First-principles data

| Compound | Space group | Case | experiment | Method | Remark | Mean atomic volume [Å^3/atom] |
|---|---|---|---|---|---|---|
| TaV4Si3 | I4/mcm | - | - | PET-OMAD-S (machine-learned potential) | - | 13.4 |
| Ba2TiSnO6 | P4/mmm | biaxially strained by +2% in the (110) plane | - | MACE-MPA-0 (machine-learned potential) | - | 14.2 |
| Ta2Nb2AsBi3 | C2 | -1% biaxial strain in the (001) plane | - | DFT-LDA | - | 20.4 |
| AgCrS2 | R-3m | - | AgCrS2 (R3m): volume 17.93 Å³/atom (4 K, diffraction) | PET-OMat-S (machine-learned potential) | - | 19.8 |
| LiAsSe2 | C2/m | initially C2/m | LiAsSe2 (Cc): volume 21.74 Å³/atom (100 K, diffraction) | DFT (PBEsol) | - | 20.5 |
| HfSn3O8 | C222 | - | - | DFT (PBEsol) | - | 13.8 |
| NaLi3Ta2Nb2O12 | Cm | - | - | CHGNet 0.3.0+D3(BJ) (machine-learned potential) | - | 14.8 |
| PbAgOF | P4/nmm | - | - | SevenNet-l3i5 (machine-learned potential) | - | 16.0 |
| NaLaMn2O6 | P4/mmm | ferromagnetic | - | DFT (PBEsol) | - | 10.7 |
| PtSSe | P21/m | - | - | PBE+D3(BJ) | - | 18.6 |
| TaWCo6 | P-6m2 | biaxially strained by -2% in the (10-10) plane | - | MACE-MPA-0 (machine-learned potential) | - | 11.6 |
| anatase TiO2 | I41/amd | biaxially strained by -3% in the (110) plane | unstrained TiO2 (I41/amd): volume 11.35 Å³/atom (298 K, diffraction) | Buckingham (force field) | - | 11.0 |
| LaYAl2O6 | R32 | -1% uniaxial strain along [0001] | - | MACE-MPA-0 (machine-learned potential) | - | 10.7 |
| Ba2ZrTiO6 | Fm-3m | - | - | CHGNet 0.3.0 (machine-learned potential) | - | 14.2 |
| Si2GeO6 | C2 | - | - | vdW-DF2 | - | 13.2 |
| VBr2 | P-3m1 | - | - | PBE+D3(BJ) | not the ground state | 24.9 |
| LiAgCl2 | P4/mmm | - | - | PET-OMat-S (machine-learned potential) | - | 20.4 |
| Ba2YTaO6 | Fm-3m | - | - | DFT (PBE) | - | 15.4 |
| ordered PbGe0.5Si2.5 | Cmm2 | - | - | DFT (PBE) | - | 25.4 |
| ordered Al0.25In0.75N | Pm-3m | - | - | DFT (PBE) | - | 12.0 |
| MgSnO2 | Imma | Imma order | - | DFT (PBE) | - | 17.9 |
| 4H-Ge | P63/mmc | biaxially strained by +1% in the (0001) plane | unstrained Ge (Fd-3m): volume 22.63 Å³/atom (298 K, diffraction) | PET-OMat-S (machine-learned potential) | - | 24.4 |
| ordered Ge0.3Si0.7 | Imm2 | - | - | PET-MAD-S 1.6 (machine-learned potential) | - | 20.9 |
| HfZr3O8 | I-42m | - | - | PET-MAD-S 1.6 (machine-learned potential) | - | 11.3 |